r²SCAN predicts that the (111) surface plane of CaCu₃O₄ (calcium copper oxide) (Pm3̄n) (top layer Ca, then Cu₃O₄, from the bulk band edges) has an IP of 3.46 eV.
HSE gives the (112̄) surface plane of AsCaO₅Sc (C2/c) (top layer O, then O and O, from the bulk band edges) an IP of 8.67 eV.
HSE predicts that the (0001) surface of Ba2H3I (P-3m1) (ending in half a plane of I over Ba, from the bulk band edges) has an IP of 5.59 eV.
r²SCAN predicts that the (100) surface of antiperovskite Ca3SnO (Pm-3m) (ending in half a plane of Ca2O over CaSn, from the bulk band edges) (remark: The ionisation energy lies outside the usual range, so it may be wrong) has an IP of 1.65 eV.
r²SCAN+rVV10 gives the (110) surface plane of chalcopyrite zinc tin antimonide (top layer Sb, then ZnSn, from the bulk band edges) an IP of 4.64 eV.
HSE gives the (001) surface plane of rooseveltite (bismuth arsenate) (top layer O, then 2 O, from the bulk band edges) an IP of 8.78 eV.
r²SCAN+rVV10 gives the (14-50) surface of Bi3ScS6 (R-3) (ending in 3 S over Bi2S, from the bulk band edges) an IP of 5.71 eV.
r²SCAN predicts that the (001) surface plane of stannite-type CuInS₄Zn₂ (top layer a half-occupied layer of Zn, then 2 S, from the bulk band edges) has an IP of 5.01 eV.
HSE predicts that the (001) surface plane of Mg₂Cd₃Se₅ (magnesium cadmium selenide) (I4̄m2) (top layer a half-occupied layer of Cd, then Se, Mg, Se, Cd, Se and Cd, from the bulk band edges) has an IP of 6.25 eV.
r²SCAN+rVV10 predicts that the (101̄2) surface plane of GeInSe₃ (P3̄1m) (top layer Se, then Se, InGe, Se and Se, from the bulk band edges) has an IP of 5.98 eV.
r²SCAN gives the (111̄) surface plane of monoclinic copper(II) fluoride (P2₁/c) (top layer F, then F and 2 Cu, from the bulk band edges) an IP of 7.26 eV.
HSE gives the (11-20) surface of AgCSO3F3 (R-3) (ending in half a plane of Ag2C2S2 over F, from the bulk band edges) an IP of 7.67 eV.
r²SCAN+U gives the (100) surface plane of In₂VO₅ (indium vanadium oxide) (Pna2₁) (top layer 2 O, then InV, from the bulk band edges) an IP of 4.94 eV.
r²SCAN+rVV10 gives the (001) surface plane of Ge₄SSe₃ (P1̄) (top layer Ge, then Ge and 2 Se, from the bulk band edges) an IP of 4.89 eV.
r²SCAN+rVV10 predicts that the (112) surface of Sr5Sb3F (I4/mcm) (ending in Sb over Sr, from the bulk band edges) has an IP of 3.53 eV.
r²SCAN predicts that the (0001) surface plane of potassium hexanitroruthenate(II) (R3̄) (top layer K, then 3 O, from the bulk band edges) has an IP of 4.39 eV.
HSE gives the (201) surface plane of Ba₄F₄Ga₂MnS₆ (Cmce) (top layer S, then Ga, from the bulk band edges) an IP of 5.28 eV.
r²SCAN+rVV10 gives the (001) surface plane of LaY₃Se₆ (lanthanum yttrium selenide) (P2₁/m) (top layer Se, then YSe, from the bulk band edges) an IP of 5.00 eV.
HSE gives the (010) surface plane of MnO₆Se₂Sr (P2₁/c) (top layer O, then a half-occupied layer of Se, O and SrO, from the bulk band edges) an IP of 7.30 eV.
r²SCAN+rVV10 predicts that the (101̄2) surface plane of indium(III) selenide (P3̄m1) (top layer Se, then In, from the bulk band edges) has an IP of 5.81 eV.
r²SCAN gives the (101) surface plane of BaCuFSe (P4/nmm) (top layer Ba, then CuF, from the bulk band edges) an IP of 2.15 eV. When BaCuFSe (P4/nmm) is measured, the ionisation energy is 5.17 eV (film, XPS/UPS).
HSE predicts that the (001) surface plane of Ge₄S₃Se (Pm) (top layer S, then Ge, Ge, S and S, from the bulk band edges) has an IP of 5.21 eV.
HSE predicts that the (0001) surface plane of Ge₂SeTe (R3̄m) (top layer a half-occupied layer of Ge, then Se, from the bulk band edges) has an IP of 4.33 eV.
r²SCAN predicts that the (001) surface of HoCuS2 (Pnma) (ending in Cu over half a plane of S and 2 Ho, from the bulk band edges) (remark: 4f levels left out) has an IP of 5.50 eV.
HSE gives the (001) surface plane of AgMg₂InSe₄ (silver magnesium indium selenide) (Cm) (top layer Se, then Mg, from the bulk band edges) an IP of 6.70 eV.
r²SCAN+U predicts that the (100) surface plane of trirutile-type nickel antimonate (top layer 3 O, then NiSb₂, from the bulk band edges) has an IP of 8.63 eV.
HSE predicts that the (100) surface plane of α-lanthanum sulfide (top layer S, then S and LaS, from the bulk band edges) has an IP of 6.39 eV.
r²SCAN gives the (111̄) surface plane of potassium selenate tellurate (C2/c) (top layer KO (out of KO₂), then O (out of OSe), Se (out of OSe), O, H, O (out of KO₂) and 2 H, from the bulk band edges) an IP of 7.34 eV.
HSE predicts that the (111) surface plane of Ba₄MnTaO₈ (barium manganese tantalum oxide) (Cmmm) (top layer O, then 2 Ba, from the bulk band edges) has an IP of 3.52 eV.
r²SCAN gives the (101̄1) surface plane of Cu₃S₃SeV (R3m) (top layer a half-occupied layer of Cu, then Se, from the bulk band edges) an IP of 4.51 eV.
HSE predicts that the (210) surface of Mg6HfS8 (Fm-3m) (ending in Mg4S4 over Mg2HfS4, from the bulk band edges) has an IP of 6.21 eV.
r²SCAN predicts that the (013) surface plane of Mg₆Sn₂Ge (magnesium tin germanide) (Immm) (top layer Mg, then 2 Mg, from the bulk band edges) has an IP of 3.21 eV.